DFT results

Crystal  Space group  Theory  Volume [Å³/atom]  expt.
AuRu2Y3  No. 123  DFT-r2SCAN  21  -
Bi3Li3Si2O10  No. 7  DFT-r2SCAN  13  -
Tm2Te5O13  No. 2  r²SCAN+rVV10  15  volume = 15.09 Å³/atom (diffraction)
Fe13Ge2  No. 2  DFT-r2SCAN  12  -
CoHo3Si2  No. 62  DFT-r2SCAN  21  -
TaCu3TeSe2S  No. 8  HSE06+D3  22  -
Ru2MgP  No. 63  DFT-r2SCAN  14  -
Zn26CdS27  No. 216  r²SCANh  20  -